Simulation summary

Crystal & Space group & System & Method & Remark & Result & observed \\
\hline
ordered CdS$_{0.5}$Se$_{0.5}$ & P$\bar{4}$m2 & - & r²SCAN & - & lattice constant a 4.251 Å; lattice constant c 6.007 Å; density 5.138 g/cm³; mean distance to the nearest neighbour 2.582 Å & - \\
β-BiKS$_{2}$ & - & - & MACE-MPA-0+D3(BJ) (machine-learned potential) & - & volume 27 Å³/atom & volume = 27.18 Å³/atom (293 K, diffraction) \\
wurtzite MgS & P63mc & - & LDA & - & shear modulus (Hill average) 19.54 GPa; Young's modulus (Hill average) 52.75 GPa; elastic constant C11 87.24 GPa; elastic constant C12 49.99 GPa; elastic constant C13 41.93 GPa & - \\
CInMn$_{3}$ & Pm$\bar{3}$m & FM ordering & r²SCAN & - & density of states within about 0.4 eV of the Fermi level 0.601 states/eV per atom; spin polarisation near the Fermi level -25.62 %; largest spin moment on one atom 2.991 μB & - \\
rhombohedral perovskite KNbO$_{3}$ & - & [0001] axis strained uniaxially by -1% & PET-MAD-S 1.6 (machine-learned potential) & - & volume 13 Å³/atom & unstrained KNbO3 (P4mm): volume = 12.98 Å³/atom (diffraction) \\
MgZnO2 & P3m1 & -1.6% uniaxial strain along [11-20] & HSE06@PBE & - & theoretical band gap 3.4 eV & Mg0.5Zn0.5O (alloy): band gap = 4.5 eV (film, metastable solid solution) \\
BiSb$_{3}$SeTe$_{5}$ & R3m & (0001) plane strained biaxially by +1% & PBE+D3(BJ) & - & energy relative to the unstrained cell 1.344 meV/atom; mean in-plane stress, positive in tension 0.692 GPa & - \\
α-OPb & - & - & LDA & - & theoretical smallest direct gap 2.076 eV & smallest direct gap = 2.84 eV (300 K, optical absorption) \\
Co$_{9}$Ni$_{2}$Pt & P4/mmm & - & EAM (force field) & - & volume 11 Å³/atom & - \\
anatase (O$_{2}$Ti) & - & (001) plane strained biaxially by +1.5% & PBEsol & doubtful & static dielectric constant 70 & unstrained O2Ti (anatase, I41/amd): static permittivity = 31 (298 K, at 1 MHz) \\
Ge$_{6}$HfSi$_{5}$ & P3m1 & - & PET-MAD-S 1.6 (machine-learned potential) & without LO-TO splitting & highest zone-center phonon 404 cm-1 & - \\
O$_{7}$TaY$_{3}$ & Cmmm & keeping the La$_{3}$TaO$_{7}$ lattice & HSE06@PBE & - & theoretical band gap 5.0 eV & - \\
ScNi6C2Te2 & Pm & +2.4% biaxial strain in the (100) plane, other dimensions held & PBE & - & theoretical band gap 0.0 eV & - \\
ordered K$_{0.5}$NaLi$_{0.5}$O & I4mm & - & MACE-MPA-0 (machine-learned potential) & without LO-TO splitting & highest zone-center phonon 839 cm-1 & - \\
chalcopyrite CdSnP2 & I-42d & on the lattice of CdSnAs2 & PET-OMat-S (machine-learned potential) & - & elastic constant C44 32.28 GPa; Poisson's ratio (Hill average) 0.147; longitudinal speed of sound in a polycrystal 3.860 km/s; transverse speed of sound in a polycrystal 2.482 km/s; elastic Debye temperature 262.3 K & unstrained CdSnP2 (chalcopyrite, I-42d): Debye temperature = 264 K \\
YBCO (YBa2Cu3O7) & - & +1% uniaxial strain along [100] & WC & doubtful & density of states within about 0.4 eV of the Fermi level 0.347 states/eV per atom & - \\
CdPbS$_{2}$ & P3m1 & 2 GPa & PBEsol & - & volume 28 Å³/atom & - \\
HfMnZr & Imma & - & PBE & - & density of states within about 0.2 eV of the Fermi level 0.956 states/eV per atom & - \\
ordered SrS$_{0.25}$Se$_{0.75}$ & R$\bar{3}$m & [11$\bar{2}$0] axis strained uniaxially by -0.5% & PBE & - & volume 30 Å³/atom & - \\
VReS4 & P-3m1 & biaxially strained by +1% in the (0001) plane & PBE+D3(BJ) & - & strain normal to the (0001) plane -0.500 % & - \\
ordered SnSe$_{0.75}$S$_{0.25}$Te & - & 2D sheet, isotropic in-plane strain of -1% & HSE03 & - & theoretical band gap 0.0 eV & - \\
Co$_{6}$Ga$_{2}$HfNbTa$_{2}$ & P3m1 & - & MACE-MPA-0 (machine-learned potential) & - & formation energy -0.3 eV/atom & - \\
Sc6InAlN8 & Pmmm & +1.5% uniaxial strain along [100] & PBE & - & lattice constant a 3.231 Å; lattice constant b 6.336 Å; lattice constant c 8.986 Å; density 4.726 g/cm³; mean distance to the nearest neighbour 2.191 Å; shortest distance from Al to its first shell of neighbours 2.159 Å & - \\
Cs2Au2Br3Cl3 & Fmm2 & - & PBEsol & - & hole mass (harmonic mean over directions) 0.127 m_e & - \\